r2SCAN, against HSE06's band edges predicts that the point defect Mg$_{\mathrm{Sc}}$ in cubic YSc$_3$S$_6$ in Ia$\bar{3}$ has a donor level below the CBM of 2.00 eV, an acceptor transition level of the dopant relative to the valence-band maximum of 0.57 eV and a deepest defect transition level, from the nearer of the VBM and CBM of 0.57 eV. r²SCAN gives the (011) facet of MnP-type PtGe in Pnma a work function φ of 4.80 eV. r2SCAN+rVV10 predicts that the (010) facet of orthorhombic Y$_2$CdSe$_4$ in Pnma has a γ$_{surf}$ of 0.75 J m-2. RPBE gives the (100) facet of monoclinic Ba$_2$Pd$_3$PtTl$_2$In$_2$ in Pm (remark: on the first side of (100), C next to Pt, O to Ba and Tl) a final-state energy E$_{FS}$ for CO$_2$ dissociation (adjacent fragments, RPBE) of -0.82 eV. r2SCAN+rVV10 predicts that chalcopyrite CuInSe2 in I-42d has a volume of 24.2 Å³ per atom. When it is measured, the volume is 24.29 Å³/atom (diffraction). r²SCAN predicts that hexagonal ZrNi$_5$ in P6/mmm has a maximum local moment m$_{max}$ of 0.44 μ_B, a spontaneous magnetization of 0.24 T, a Fermi-level spin polarization magnitude of 49 % and a FM stabilisation energy against the most favourable competing order of 14 meV per magnetic atom. r²SCAN predicts that cubic Ag$_9$In$_4$ in P$\bar{4}$3m has a crystal density of 9.71 g/cc, an energy above the lowest-energy combination of other phases of 0 meV/atom, an E$_{coh}$ of 2.78 eV/atom and a total DOS at the Fermi energy of 0.16 per eV per atom. Experiment gives it a density of 9.9 g/cm³ (Al4Cu9 type). r²SCAN predicts that hexagonal Ba$_3$MgTiWO$_9$ in P6$_3$mc has a bulk elastic modulus of 120 GPa. r2SCAN+rVV10 predicts that the (310) facet of cubic Sc$_4$Bi$_3$Sb in Pm$\bar{3}$m has a γ$_{surf}$ of 0.90 J m-2. r²SCAN predicts that monoclinic FeNiAs in Pm has a shear elastic modulus of 52 GPa and a Young's modulus of 139 GPa. r²SCAN gives the (101) facet of orthorhombic FeGa in Pnma a work function φ of 4.19 eV. r²SCAN predicts that triclinic Ga$_7$AlO$_{12}$ in P$\bar{1}$ has a shear elastic modulus of 84 GPa and a Young's modulus of 218 GPa. r²SCAN gives hexagonal LiVW$_3$S$_8$ in P6$_3$/mmc a bulk elastic modulus of 53 GPa. r2SCAN+rVV10 predicts that Ge4Se7F2 in C2 has a magnetic moment of 0.00 μB per atom. r²SCAN gives trigonal NaLi$_{11}$Cu$_6$Sn$_5$Ge in P3m1 a magnetic moment of 0.00 μB per atom. r²SCAN predicts that the (110) facet of orthorhombic Si$_5$O$_4$N$_4$ in Pmn2$_1$ has a γ$_{surf}$ of 2.20 J m-2.